Calculated properties

cubic Ca2PdAu (110) (Fm-3m), 7.5-Å-thick slab | r2SCAN+SOC (remark: doubtful) | near-Fermi-level density of states (DOS, window half-width ≈ 0.2 eV) 0.446 states/eV per atom
Ruddlesden–Popper Sr3Ti2O7 (I4/mmm), substitutional antimony impurity at the titanium site (Sb_{Ti}), substituted fraction x = 1/8 | r2SCAN+D3(BJ)-ATM (remark: doubtful: the moment doesn't fit the electron count, so bands are partly filled on this k-mesh) | net magnetic moment of the simulation cell (spin only) 0.556 μ_B | maximum spin magnetic moment on a single atom 0.099 μ_B
TaCrB4 (P6/mmm), (11-20) surface, 7.6 Å film | hybrid DFT (HSE06) (remark: doubtful) | work function Φ 5.23 eV
monoclinic Te2BiAsCl2 (Cm) | r2SCAN+rVV10 (remark: doubtful: it includes the strain energy of another functional's geometry) | formation enthalpy -0.55 eV atom⁻¹
cubic LaAlO3 (Pm-3m) | DFT (PBEsol) | mean atomic volume 10.7 Å³/atom; vs experiment: volume 11.11 Å³/atom (diffraction)
rhombohedral CaYSeS (11-20) (R3m), 9.9-Å-thick slab | DFT-LDA | work function Φ 2.78 eV
tetragonal Pd3Si (I-4) | optPBE-vdW (remark: doubtful: it includes the strain energy of another functional's geometry) | formation enthalpy -0.50 eV atom⁻¹; vs experiment: Pd3Si (Pnma): formation enthalpy -253 kJ/mol (298 K)
orthorhombic TlF (010) (Pmmn), 17.8-Å-thick slab | hybrid DFT (HSE06) | EA 2.05 eV
orthorhombic Ti3GeN (Cmcm), neutral titanium vacancy (V_{Ti}) (14-fold site), 30-atom host supercell | DFT (r2SCAN) | largest atomic shift in the host crystal 0.124 Å
monoclinic Rb3RhCl5F (Cm) | rev-vdW-DF2 (remark: doubtful: it includes the strain energy of another functional's geometry) | formation enthalpy -1.71 eV atom⁻¹
LaCo2Ga5 (Immm) | BEEF-vdW | near-Fermi-level density of states (DOS, window half-width ≈ 0.2 eV) 0.536 states/eV per atom
cubic CdS (F-43m), substitutional chromium impurity at the cadmium site (Cr_{Cd}), substituted fraction x = 1/16 | hybrid DFT (HSE06) | net magnetic moment of the simulation cell (spin only) 4 μ_B | maximum spin magnetic moment on a single atom 3.623 μ_B
Y3Ru2Ge4 (C2/m), (010) surface, 4.3 Å film | DFT (PBEsol) | near-Fermi-level density of states (DOS, window half-width ≈ 0.2 eV) 0.927 states/eV per atom
Sc3GaAl2N6 (P-3m1), neutral Sc vacancy (site 2 of 2), 48-atom cell, from the pure elements | DFT-LDA (remark: doubtful: it includes the strain energy of another functional's geometry) | defect formation enthalpy ΔH_f 9.79 eV
monoclinic HfZrSSe3 (Cm), two-dimensional (2D) nanosheet, thickness 1 layer | r2SCAN+D3(BJ) | theoretical band gap 0.98 eV
CdSnS2 (P63mc), (11-20) surface, 9.9 Å film | hybrid DFT (HSE06) | surface formation energy 0.12 J/m^2
orthorhombic LuScCu2O2SeS (Imm2) | DFT (r2SCAN) | formation enthalpy -2.11 eV atom⁻¹
Ti2NiAl3, film, in (10-10) orientation,, around 9 Å in thickness, indices relative to the ordered structure's axes, outermost Al exchanged for Si | WC | near-Fermi-level density of states (DOS, window half-width ≈ 0.2 eV) 0.957 states/eV per atom | spin polarization P close to the Fermi level -8.21 % | maximum spin magnetic moment on a single atom 0.639 μ_B
MgCu2SiS2Se2 (C2), P substituting for S, 1 in 8 | AM05 (remark: doubtful: it includes the strain energy of another functional's geometry) | substitutional energy 1.43 eV
monoclinic Ge2OF4 (Cc) | r2SCANh | theoretical largest E_g near the Fermi energy 5.101 eV | theoretical HOMO-LUMO gap 5.101 eV
HfAuIn (Cmcm), (001) surface, 8.4 Å film | rev-vdW-DF2 (remark: doubtful: it includes the strain energy of another functional's geometry) | surface formation energy 1.44 J/m^2
tetragonal Co2NiAl3 (P4/mmm) | DFT-LDA | near-Fermi-level density of states (DOS, window half-width ≈ 0.2 eV) 0.608 states/eV per atom
cubic Cu3AsS4 (P-43m) | optPBE-vdW | near-Fermi-level density of states (DOS, window half-width ≈ 0.4 eV) 0.399 states/eV per atom
TiPdTe4 (P-3m1), Zr substituting for Ti, 1 in 4 | r2SCAN+rVV10 | length of lattice vector a 3.953 Å | cell parameter along the c axis 11.92 Å | average nearest-neighbor distance at the 6-coordinate dopant site 2.890 Å | change in average atomic volume 1.411 %